With DFT (PBEsol), we obtain for Co2Pb3 (space group P-4c2, No. 116) a volume of 19.6 Å³ per atom.
With HSE06+D3(BJ), we obtain for InGaS3 (space group Cmc21) (-0.5% uniaxial strain along [001]) a computed bandgap of 2.85 eV. Experimentally, unstrained InGaS3 (P61) has a band gap of 2.73 eV (imaging spectroscopic ellipsometry).
With PBEsol+SOC, we obtain for PtLi (space group Pmmn) a N(E) within ~0.2 eV of E_F of 0.559 states/eV per atom.
With rVV10, we obtain for CrCoTe (space group Cmcm) (at 4 GPa) a volume of 17.6 Å³ per atom.